Calculations on CoCu3Al6 (P3m1) (-1% uniaxial strain along [1-100]) with r²SCAN yield an electronic DOS in a window of about ±0.2 eV centered on the Fermi energy of 0.173 states/eV per atom, a strain energy of 0.969 meV atom⁻¹ and a uniaxial stress (tension positive) of -2.159 GPa.
With TASK, we obtain for monoclinic HfSn2S5Se (Cm, #8) (at p = 0.5 GPa) (remark: doubtful) a direction-averaged hole mass mh (harmonic mean) of 0.580 mₑ.
With HSE06, we obtain for monoclinic NaIn2Br3 (C2/c, #15) (56% unlike-species pairs, C2 ordering) a ΔHf of -1.1 eV/atom.
With r²SCAN, we obtain for cubic Pb2FeMoO6 (Fm-3m, #225) (in the Ba2FeMoO6 lattice) a magnetization M of 0.4 μB per atom.
With LAK, we obtain for monoclinic C4H6O (C2/c, #15) a calculated Eg^dir of 4.040 eV.
Calculations on a free-standing 2D crystal of TaMoS2Se2 (uniaxially strained by +1% along a shortest lattice vector) with HSE06 yield a calculated energy band gap of 0.0 eV.
With PET-OMat-S (machine-learned potential), we obtain for triclinic Ba2Sr2SnS5 (P1, #1) (44% unlike-species pairs, P1 ordering) (remark: doubtful: the cells may differ in a second way, such as a distortion that only some of them made, so their differences needn't come from the stated change) an energy relative to the ordered Cm structure of -1.829 meV atom⁻¹.
With PBEsol, we obtain for SrCu2SiS4 (I-42m) an absorption edge at α = 10 μm⁻¹ of 2.413 eV, a reflectance at 589 nm of 29.44 %, a n at 589 nm of 3.370, an imaginary part of the refractive index at 589 nm of 0.086, a n at 193 nm of 2.382 and an imaginary part of the refractive index at 193 nm of 1.838.
With r²SCAN, we obtain for cubic NaSrGeNbO6 (F-43m, #216) an electron band mass of 1.17 mₑ.
With AK13, we obtain for rhombohedral ZnInAsSe (R3m, #160) an absorption edge at α = 10 μm⁻¹ of 2.503 eV, a reflectance at 589 nm of 25.77 %, a n at 589 nm of 3.044, an imaginary part of the refractive index at 589 nm of 0.222, a n at 193 nm of 1.677 and an imaginary part of the refractive index at 193 nm of 1.980.
Calculations on monoclinic Li4Hf2Se5S (Pm, #6) with PBEsol yield an absorption edge at α = 10 μm⁻¹ of 2.229 eV, a reflectance at 589 nm of 31.19 %, a n at 589 nm of 3.494, an imaginary part of the refractive index at 589 nm of 0.338, a n at 193 nm of 2.276 and an imaginary part of the refractive index at 193 nm of 1.943.
With revTPSS, we obtain for monoclinic Cs4CdZnGe2 (C2/m, #12) (remark: doubtful: it includes the strain energy of another functional's geometry) a ΔHf of -0.1 eV/atom.
Calculations on monoclinic Ba6SSe3Te2 (C2/m, #12) with CAM-B3LYP yield a calculated energy band gap of 5.5 eV.
In the lab, La4PdO7 (C2/m) shows a = 13.469, b = 4.026, c = 9.448 Å (diffraction, on the paper's own axes). Calculations on monoclinic La4PdO7 (C2/m, #12) with HSE06 yield a cell length a of 13.35 Å, a lattice parameter b of 4.046 Å, a lattice parameter c of 9.348 Å, a crystallographic density Dx of 6.971 g cm⁻³, a mean NN distance of 2.228 Å and a β (conventional cell) of 133.1 deg.
With r²SCAN+D3(BJ), we obtain for orthorhombic C2Cl2FNS (P212121, #19) (under biaxial strain of +2.4% in the (001) plane) an electron band mass of 2.75 mₑ.
With HISS, we obtain for rhombohedral SnBiAs2 (R3m, #160) a calculated energy band gap of 0.0 eV.
Measurements on CdSiO3 (P21/c) find a volume of 12.62 Å³/atom (293 K, diffraction). Calculations on rhombohedral CdSiO3 (R-3, #148) with SevenNet-0 (machine-learned potential) yield an atomic volume of 11 Å³ per atom.
With r²SCAN, we obtain for monoclinic PbGe7SeTe7 (Cm, #8) a direction-averaged hole mass mh (harmonic mean) of 0.228 mₑ.
Experimentally, unstrained YNi4B (P6/mmm) has a band gap of 0 eV (a metal, no gap). With r²SCAN, we obtain for YNi4B (P6/mmm) (+1% biaxial strain in the (0001) plane) a calculated energy band gap of 0.0 eV.
With HSE06, we obtain for rhombohedral CdLa2MnO6 (R3, #146) (71% unlike-species pairs, R3 ordering) a calculated energy band gap of 3.8 eV.
With BLYP, we obtain for tetragonal Ti5Rh4Pt (P4/mmm, #123) (remark: doubtful: it includes the strain energy of another functional's geometry) a ΔHf of -0.8 eV/atom.
Calculations on cubic LiZrCoSi (F-43m, #216) (in the LiZrIrSi lattice) with HSE06 yield a magnetization M of 0.0 μB per atom.
Calculations on hexagonal Ni5Si (P-62m, #189) with MACE-MPA-0 (machine-learned potential) yield a min. optical phonon freq. at Γ (imag. as negative) of 132.2 cm⁻¹.
Calculations on trigonal In5Ga3Se7S (P3m1, #156) (at p = 1.5 GPa) with r²SCAN-L yield a calculated energy band gap of 0.8 eV.
Calculations on Ca2Ti2O5 (P4/mmm) with PBEsol yield a calculated energy band gap of 0.0 eV.
With PBEsol, we obtain for Z-phase TaCrN (P4/nmm) an elastic tensor component C33 of 551.5 GPa, an elastic tensor component C44 of 136.1 GPa, a polycrystalline Poisson's ratio ν (Hill average) of 0.259, a polycrystalline longitudinal elastic wave velocity vl of 6.755 km/s, a vt (polycrystal) of 3.851 km/s and a Debye temperature from elastic constants of 575.0 K.
Calculations on cubic RbKZnS (F-43m, #216) with PBEsol yield a calculated Eg^dir of 1.945 eV.
With PBEsol, we obtain for ZrVNbSb (I4/mmm) a ΔHf of -0.2 eV/atom.
Calculations on rhombohedral W2RuCo3 (R-3m, #166) (in the Nb2RuCo3 lattice) with r²SCAN yield a magnetization M of 0.9 μB per atom.
With r²SCAN, we obtain for Li2CN2 (I4/mmm) (-0.5% biaxial strain in the (001) plane) a direction-averaged hole mass mh (harmonic mean) of 1.150 mₑ, a strain energy of 0.213 meV atom⁻¹ and a mean in-plane normal stress in the tension-positive convention of -0.354 GPa.
With PET-OMat-S (machine-learned potential), we obtain for orthorhombic RuNi5Si6 (Pmm2, #25) (remark: doubtful: it relaxed to a cell whose proportions differ from the given one's by over 8%) a bulk modulus B of 184 GPa.
Calculations on rhombohedral Li2HCl (R-3m, #166) (under biaxial strain of +1% in the (0001) plane) with HSE06@PBE yield a calculated energy band gap of 5.1 eV.